Task: estimate the G₀W₀@HSE06 result for ordered Hg0.2Cd0.8Te [R3m] (start: HSE06).
Answer: smallest direct quasiparticle gap from G0W0 on top of HSE06 1.31 eV and excess of the smallest direct quasiparticle bandgap over the fundamental one in one-shot GW from HSE06 0.00 eV
As measured, Hg0.2Cd0.8Te (alloy, F-43m) has a band gap of 1.05 eV (300 K, optical transmission).

Task: estimate the G₀W₀@HSE06 result for HgCdTeSe [R3m] (start: HSE06).
Answer: smallest direct quasiparticle gap from G0W0 on top of HSE06 0.59 eV and excess of the smallest direct quasiparticle bandgap over the fundamental one in one-shot GW from HSE06 0.00 eV

Task: estimate the G₀W₀@HSE06 result for Ba3RuO7 [P4/mbm] (start: HSE06).
Answer: smallest direct quasiparticle gap from G0W0 on top of HSE06 0.50 eV and excess of the smallest direct quasiparticle bandgap over the fundamental one in one-shot GW from HSE06 0.09 eV

Task: estimate the G₀W₀@HSE06 result for AgCd2GaTe2S2 [Cm] (start: HSE06).
Answer: smallest direct quasiparticle gap from G0W0 on top of HSE06 0.98 eV and excess of the smallest direct quasiparticle bandgap over the fundamental one in one-shot GW from HSE06 0.00 eV

Q: What does G₀W₀@HSE06 give for MgHg2Te3 [Cc] (start: HSE06)?
A: The smallest direct quasiparticle gap from G0W0 on top of HSE06 is 1.38 eV and the excess of the smallest direct quasiparticle bandgap over the fundamental one in one-shot GW from HSE06 is 0.00 eV.

Task: estimate the G₀W₀@HSE06 result for AgHg2GaSe4 [I-42m] (start: HSE06).
Answer: smallest direct quasiparticle gap from G0W0 on top of HSE06 0.72 eV and excess of the smallest direct quasiparticle bandgap over the fundamental one in one-shot GW from HSE06 0.00 eV

Q: What does G₀W₀@HSE06 give for LaSbOSe2 [P21/m] (start: HSE06)?
A: The smallest direct quasiparticle gap from G0W0 on top of HSE06 is 0.41 eV and the excess of the smallest direct quasiparticle bandgap over the fundamental one in one-shot GW from HSE06 is 0.00 eV.
In the lab, LaSbOSe2 (P4/nmm) shows a band gap of 1.0 eV (powder, diffuse reflectance).